| Compound | Symmetry | Case | Method | Calculated bandgap [eV] | measured |
|---|---|---|---|---|---|
| α-SnO | P4/nmm | - | revTPSS | 0.00 | band gap 0.7 eV |
| Al2AsSb | P3m1 | - | PBE0 | 1.57 | - |
| silver oxide AgO | P42/mmc | - | BLYP | 0.00 | AgO (P21/c): band gap 1.1 eV (upper end of a quoted experimental range) |
| B3 MgTe | - | - | revPBE0 | 4.01 | band gap 3.67 eV (2 K) |
| strontium copper silicide SrCuSi | P-6m2 | in the unit cell of SrGaSi | HSE06 | 0.00 | - |
| Pd3Se2 | R32 | at 7.5 GPa | HSEsol | 0.00 | - |
| C2SiZnZr4 | P-6m2 | - | LDA | 0.00 | - |
| copper arsenide Cu5As | Cmmm | - | HSE06 | 0.00 | - |
| intermetallic SrPtCu | P-6m2 | - | vdW-DF-C09 | 0.00 | - |
| BrCl2K | P63/mmc | in the unit cell of RbBrCl2 | HSE06 | 3.76 | - |
| Ga4AlP2Sb3 | R3m | - | LDA | 0.00 | - |
| hcp In | P63/mmc | started as Cmcm | sX-LDA | 0.00 | In (I4/mmm): band gap 0 eV (a metal, no gap) |
| intermetallic LiPtGa2 | Fm-3m | in the unit cell of LiPtAl2 | r2SCAN+rVV10 | 0.00 | - |
| OsTeSe | Pmn21 | - | HSE06 | 1.29 | - |
| intermetallic TiMo2 | Cmmm | - | LAK | 0.00 | - |
| B2PSb | P-4m2 | on the lattice of B2PAs | GLLB-SC | 0.66 | - |